Calculated properties

Crystal & Symmetry & System & Method & Volume [Å³ per atom] & experiment \\
\hline
Bi2Si3O9 & P6_3/m, No. 176 & - & PBEsol & 14 & - \\
Al2AgTe4 & P-42m, No. 111 & - & r²SCAN+D4 & 31 & - \\
W5Mo4 & C2/m, No. 12 & -3% biaxial strain in the (001) plane & r²SCAN & 15 & - \\
CdUBa2O6 & Fm-3m, No. 225 & - & MACE-MPA-0+D3(BJ) (machine-learned potential) & 16 & - \\
RhV3Hf2 & R-3m, No. 166 & - & PBEsol & 16 & - \\
TiHfS2Se2 & P-3m1, No. 164 & -0.5% biaxial strain in the (0001) plane & rev-vdW-DF2 & 21 & - \\
CH3N3O2Se & P-1, No. 2 & - & r²SCAN+D4 & 12 & - \\
Cd8SeTe7 & Pmm2 & - & HSE06 & 34 & - \\
Sc6MgZnO2 & Fm-3m & -0.8% biaxial strain in the (110) plane & r²SCAN & 17 & - \\
sellaite (magnesium difluoride) & - & -2% biaxial strain in the (001) plane & r²SCAN & 10 & unstrained MgF2 (P42/mnm): volume 10.87 Å³/atom (diffraction) \\
VNb4B6 & Cmmm, No. 65 & - & r²SCAN & 10 & - \\
CoFeTaTi & F-43m, No. 216 & -2% biaxial strain in the (001) plane & mBEEF & 13 & - \\
Ni2Pd3CoFe2 & R3m, No. 160 & - & PBEsol & 12 & - \\
HgCd7S7Se & R3m, No. 160 & -1% uniaxial strain along [0001] & PET-OMAD-S (machine-learned potential) & 25 & - \\
GaRu2Sc3 & P4/mmm, No. 123 & +2% biaxial strain in the (001) plane & r²SCAN & 17 & - \\
Hf3P4 & C2/m, No. 12 & - & r²SCAN & 20 & - \\